DFT results

Y3Si2Br (P-3m1); PBEsol; crystal density 4.510 g/cm³; mean NN distance 2.842 Å; unit-cell parameter a 4.089 Å; c-axis lattice parameter 10.24 Å; mean Br-site bond distance (CN = 6) 3.097 Å
MgTiO3 (C2/m); PBEsol; polycrystalline shear wave velocity 4.205 km/s; Debye temperature (elastic) 641.3 K; vs experiment: MgTiO3 (R-3): Debye temperature 687 K (from elastic constants, from the density and sound velocities measured by Liebermann); MgTiO3 (ilmenite structure, R-3): transverse speed of sound 4.49 km/s (polycrystal)
Mg2Cd2CaZnO6 (Cm); MACE-MPA-0+D3(BJ) (machine-learned potential); ΔE_f -2.1 eV atom⁻¹
B2AsSb (R3m), +2% uniaxial strain along [0001]; optB88-vdW; average volume per atom 17 Å^3/atom
β-Ge3N4 (P63/m), -1.2% biaxial strain in the (0001) plane; r²SCAN; direction-averaged hole mass m_h (harmonic mean) 1.855 m_e
CsPbBrCl2 perovskite (P4/mmm); r²SCAN; electron effective mass m* 0.22 m_e
Sr2ZrTiO6 (P4mm), cell parameters taken from Ba2ZrTiO6; PBEsol; softest optical mode frequency at q = 0 (negative if unstable) 69.74 cm-1; ε_∞ (isotropic average) 4.964; directionally averaged long-wavelength refractive index 2.228; n_e − n_o -0.088
Ni2HfMnO6 (R3); PBE (remark: not the ground state); mean density of states in a window of roughly ±0.2 eV centred on E_F 0.781 states/eV per atom; spin polarization P close to the Fermi level -8.28 %; largest local spin magnetic moment μ_spin 1.301 μB
KLaHf2Se6 (P4/mmm); PBE (remark: doubtful: it includes the strain energy of another functional's geometry); ΔE_f -1.3 eV atom⁻¹
TaNbMoSi6 (P222_1), P2221-ordered, unlike-pair fraction 0%; PET-OMat-S (machine-learned potential); energy per atom referenced to the P2 atomic arrangement -0.014 meV/atom
Zr2NiCo3 (R-3m); EAM (force field); average volume per atom 14 Å^3/atom
K2AgSbCl6 (Fm-3m), at 2 GPa; PBEsol; unit-cell parameter a 10.28 Å; crystal density 3.186 g/cm³; mean NN distance 2.772 Å; distance from potassium to the closest atom in its first coordination shell 3.633 Å; longest K–X distance (X = first-shell neighbor) 3.633 Å; (V − V_0)/V_0 -5.294 %